Computed values

Compound  Symmetry  System  lab value  Functional  Remark  Result
AlN  Fm-3m  +1.2% biaxial strain in the (001) plane  unstrained AlN (P63mc): volume = 10.43 Å³/atom (diffraction)  PBEsol  -  mean atomic volume 8.4 A^3/atom
Pb$_2$HgSn$_3$Se$_6$  C2/m  -  -  PBEsol  -  frequency of the lowest Γ-point optical mode (negative values denote imaginary frequencies) 17.26 cm⁻¹
orthorhombic perovskite KNbO$_3$  -  biaxial ε$_∥$ = -1.2%, (001) plane  -  HSE06  -  theoretical minimum direct band gap 4.418 eV
LiAgSe  Cmme  -  -  HSE06  -  D$_{calc}$ 4.841 g/cm³; mean nearest-neighbour (NN) spacing 2.531 Å; a-axis length 6.228 Å; length of lattice vector b 6.792 Å; length of lattice vector c 6.285 Å; mean distance between the selenium site and the 6 closest atoms 2.561 Å
NaLiGa$_2$S$_4$  I$\bar{4}$  -  -  r2SCAN  -  hole eff. mass (directional harmonic avg.) 0.715 mₑ
Cs2Cu2SSe  Amm2  -  -  r2SCAN+D3(BJ)-ATM  -  E$_f$ -0.88 eV per atom
Ta3NbPt4  Fmm2  -  -  LDA  doubtful: it includes the strain energy of another functional's geometry  E$_f$ -0.65 eV per atom
GaAlAsSb  P3m1  -  -  HSE06  -  theoretical minimum direct band gap 0.899 eV